First-principles data

At the r²SCAN level, r-BN (R3m, No. 160) shows a high-frequency dielectric constant ε_∞ (r2SCAN) of 3.85. As measured, BN (F-43m) has an electronic permittivity of 4.5.
At the r²SCAN level, CuNiAc2 (Fm-3m, No. 225) shows a formation enthalpy of -0.1 eV atom⁻¹.
According to r²SCAN, LaLi3P2 (P-3m1, No. 164) has a crystallographic density D_x of 3.43 g/cm3, a formation energy with respect to competing phases of -17 meV atom⁻¹ and a cohesive energy E_c of 3.73 eV atom⁻¹.
According to VASP (HSE06, coarse mesh), Ga3InAs4 (strain: +1.6%) has a log₁₀ C_p (direct Auger) of -27.92 cm⁶/s and a min(ΔE_ΓX, ΔE_ΓL) of 0.588 eV.
At the GGA-PBE level, Sn2Ir2Ba (I4/mmm, No. 139) (spin-unpolarized) shows a formation enthalpy of -0.4 eV atom⁻¹.
At the G0W0@r2SCAN level, AlRbO2 (I-42d, No. 122) shows a lowest direct r2SCAN+G0W0 bandgap of 7.08 eV and an energy difference between the lowest direct and fundamental quasiparticle gaps (G₀W₀, r²SCAN starting point) of 0.00 eV.
At the DFT code (PBE) level, Cu(111) (T = 400 °C, p = 10000 Pa) (remark: counted from water less hydrogen) shows an energy of adsorbed oxygen of 0.96 eV.
At the r²SCAN level, C incorporated in Si(001) under Bi exposure with Δμ(Bi) = −0.2 eV shows a surface formation energy of 0.704 J m⁻², a clearing chemical potential of -0.985 eV, a chemical-potential margin to the nearest phase boundary of 0.59 eV and an energy change upon segregation ΔE_seg of 0.0123 eV.
According to r²SCAN, the (111) Mg2LaSi2 surface (P4/mmm, No. 123) has a surface energy of 1.0 J m⁻².
According to our DFT code (PBEsol), Al2O3: α-Al2O3 with 1 O and 4 H added, in charge state +2, structure fd9da9 has an energy relative to the starting structure of -2.09 eV.
At the GGA-PBE level, fcc U (spin-unpolarized) shows an atomic volume of 22 Å³ per atom. Measurements on U (Im-3m) find a volume of 22.22 Å³/atom (diffraction).
At the r²SCAN level, orthorhombic NiGe (Pnma) shows a crystallographic density D_x of 8.21 g/cm3, a cohesive energy E_c of 4.53 eV atom⁻¹ and a total density of states (TDOS) at E_F of 0.284 per eV per atom.
At the r²SCAN level, LiSi11BO24 (C2, No. 5) shows a crystallographic density D_x of 2.65 g/cm3, a formation energy with respect to competing phases of 23 meV atom⁻¹ and a cohesive energy E_c of 6.39 eV atom⁻¹.
At the r²SCAN level, Sm2O3 (Cmc2_1, No. 36) shows an atomic volume of 15 Å³ per atom. When Sm2O3 (C2/m) is measured, the volume is 14.97 Å³/atom (diffraction).
At the DFT code (PBEsol) level, GaN: GaN with 1 C, 1 Mg and 1 H added, and 1 Ga and 1 N removed, in charge state −1, structure d3a452 shows an energy relative to the starting structure of -1.58 eV.
According to r²SCAN, the (10-10) surface of MoB2P4 (P63mc) has a vacuum work function of 4.9 eV.